Computed values

WO3 (tungsten trioxide) (R-3c), using the TeO3 cell parameters by DFT (PBE) => computed bandgap 1.43 eV; vs experiment: unstrained WO3 (phase not stated): band gap = 2.7 eV (indirect, approximate)
LaYTaNbO8 (P2), biaxially strained by +1.5% in the (001) plane, cell otherwise fixed by DFT (PBE) => conduction-band effective mass 2.50 m0
CdTiCl6, 2D sheet by PET-OMat-S (machine-learned potential) => lowest zone-center optical phonon frequency (negative if imaginary) 32.90 1/cm
ordered Ge0.5Si2.5N4 (Pm) by PET-MAD-S 1.6 (machine-learned potential) => average volume per atom 10.7 Å³/atom
W2MoS6, 2D sheet, uniaxial strain of +2.4% parallel to the shortest primitive vector by DFT (PBEsol) => conduction-band effective mass 0.37 m0
V2WO8 (Cm) by PBE+U => formation energy per atom -2.24 eV atom⁻¹
Co2AgAl2 (R-3m) by EAM (force field) (remark: doubtful: it relaxed to a cell whose proportions differ from the given one's by over 8%) => bulk modulus 115 GPa
WSnS3Se (P3m1) by DFT (PBE) (remark: doubtful: it includes the strain energy of another functional's geometry) => formation energy per atom -0.28 eV atom⁻¹
ordered Al0.5In0.5GaO3 (P-3m1) by GW (G0W0@PBE) => computed bandgap 3.54 eV
BiF5 (bismuth pentafluoride) (I4/m) by DFT-LDA (remark: doubtful: it relaxed to a cell whose proportions differ from the given one's by over 8%) => c44 9.88 GPa, νH 0.270
Ti5W3C4 (R3m) by DFT (PBEsol) => density of electronic states g(E) within roughly 0.4 eV on either side of the Fermi level 0.673 states/eV per atom
In4Ga2PAs5 (C2) by PET-OMat-S (machine-learned potential) => average volume per atom 27.1 Å³/atom
InGaNAs (R3m), (0001) plane strained biaxially by +1.2% by DFT (PBEsol) => computed bandgap 0.00 eV
TiVO4 (P2_1/m), (100) plane strained biaxially by -1.5% by DFT (PBE) (remark: doubtful: the gap is so narrow that the bands may be inverted) => conduction-band effective mass 1.34 m0
ordered Pt2Si0.5Ge2.5 (Imm2) by DFT-LDA => density of electronic states g(E) within roughly 0.2 eV on either side of the Fermi level 0.466 states/eV per atom
Ba2CoNbO6 (P4/mmm) by MACE-MPA-0 (machine-learned potential) => bulk modulus 114 GPa
RhNiAl2 (P4/mmm), at 4.5 GPa by MACE-MPA-0 (machine-learned potential) => lowest zone-center optical phonon frequency (negative if imaginary) 140.9 1/cm
Sc6GaN7 (Immm), (001) plane strained biaxially by +0.5% by DFT (PBEsol) => average volume per atom 11.1 Å³/atom
ordered Hf0.5Zr0.5SiO4 (I-4m2), (110) plane strained biaxially by -2% by MACE-MPA-0 (machine-learned potential) => average volume per atom 11.0 Å³/atom
cubic indium oxide by DFT (PBE) => formation energy per atom -1.52 eV atom⁻¹; vs experiment: formation enthalpy = -925.8 kJ/mol (298 K, Kubaschewski thermochemical tables)
In4NAs3 (Pmm2), +2% biaxial strain in the (010) plane, other dimensions held by DFT-LDA => average distance from each atom to its closest neighbor 2.408 Å, shortest As–X distance (X in the first shell) 2.585 Å, longest As–neighbour distance in the first coordination sphere 2.683 Å
nisbite (nickel diantimonide), (010) plane strained biaxially by -0.8% by PET-MAD-S 1.6 (machine-learned potential) => lowest zone-center optical phonon frequency (negative if imaginary) 85.64 1/cm
NaLuO2 (I41/amd), +2.25% biaxial strain in the (001) plane, other dimensions held by DFT (PBEsol) => computed lowest direct band-gap energy E_dir 3.483 eV
Ca2SrP2O8 (R-3m), +2.4% uniaxial strain along [0001] by HSE06@PBE => computed lowest direct band-gap energy E_dir 7.399 eV
simple cubic bismuth by DFT (PBE) => unit-cell edge length a 3.278 Å, volumetric mass density 9.855 g cm⁻³, average distance from each atom to its closest neighbor 3.278 Å, shortest Bi–X distance (X any atom) 3.278 Å; vs experiment: Bi (phase not stated): density = 9.8 g/cm³ (solid phase)
TiSiC2 (P3m1) by GW (G0W0@PBEsol) => computed bandgap 1.74 eV
CsPbI3 (cesium lead iodide) (Pm-3m) by DFT (PBEsol) => average volume per atom 48.6 Å³/atom; vs experiment: CsPbI3 (Pnma): volume = 47.46 Å³/atom (295 K, diffraction)
cubic lanthanum aluminate, -1% axial strain in the [110] direction by DFT (PBEsol) (remark: doubtful) => hole effective mass mh* harmonically averaged over directions 0.885 m0
TaOS (Cmmm) by DFT (PBEsol) (remark: doubtful: it includes the strain energy of another functional's geometry) => formation energy per atom -1.74 eV atom⁻¹
ordered InP0.5As0.5 (P3m1), using the In2PSb cell parameters by DFT (PBE) => computed bandgap 0.00 eV
Sr2SnTiO6 (Fm-3m), at 15 GPa by DFT (PBEsol) => unit-cell edge length a 7.766 Å, volumetric mass density 6.210 g cm⁻³, average distance from each atom to its closest neighbor 2.074 Å, shortest Sr–X distance (X in the first shell) 2.746 Å, longest Sr–neighbour distance in the first coordination sphere 2.746 Å, volume change -7.176 %
CdSnO3 (cadmium metastannate) (R32), biaxially strained by +3% in the (11-20) plane, cell otherwise fixed by PBE+D3 => computed bandgap 0.00 eV; vs experiment: unstrained CdSnO3 (perovskite): band gap = 3.0 eV